* GaLiS2 in Pna2_1, on the r2SCAN structure: DD-RSH-CAM with spin-orbit coupling computed band gap 5.11 eV [experiment: band gap 3.93 eV (300 K, optical absorption)]
* scheelite-type O4PbW, on the r2SCAN structure: r2SCAN0 computed band gap 5.40 eV [experiment: band gap 3.9 eV (scheelite)]
* LaPO4 in P21/c: PBEsol computed band gap 4.85 eV [experiment: band gap 8.7 eV]
* rocksalt CaS: r2SCAN+D4 computed band gap 2.78 eV [experiment: band gap 4.52 eV (cubic, single crystal, indirect, optical absorption)]
* PbVO3Cl in Pnma, on the r2SCAN+rVV10 structure: an optimally tuned hybrid with spin-orbit coupling computed band gap 3.96 eV [experiment: band gap 2.25 eV (powder, diffuse reflectance)]
* P2Se5 in P21/c: r2SCANh computed band gap 2.19 eV
* rocksalt ClRb: optB86b-vdW computed band gap 4.94 eV [experiment: band gap 8.2 eV (rocksalt, 80 K, direct, Γ15(3/2)-Γ1 interband threshold, optical absorption)]
* B5BaKO9 in P2_1/c, on the r2SCAN structure: r2SCAN0 computed band gap 7.80 eV
* CuAs2O4 in P42/mbc: PBE computed band gap 0.98 eV
* antigorite (H62Mg48O147Si34): PBE0 computed band gap 7.05 eV
* Pb2O3 in P21/c, on the r2SCAN structure: mTASK computed band gap 1.86 eV
* 1T-Se2V: r2SCAN computed band gap 0.00 eV
* Cl2Yb in Pbca: RPBE computed band gap 0.88 eV
* zincite (OZn), on the r2SCAN structure: LAK computed band gap 1.46 eV [experiment: band gap 3.2 eV (wurtzite)]
* rocksalt SeSr in Fm-3m, on the r2SCAN+rVV10 structure: HLE17 computed band gap 3.14 eV [experiment: band gap 3.81 eV (NaCl type, single crystal, 2 K, indirect, X conduction band to Γ valence band)]
* defect chalcopyrite HgIn2Te4: r2SCANh computed band gap 1.44 eV [experiment: band gap 0.86 eV]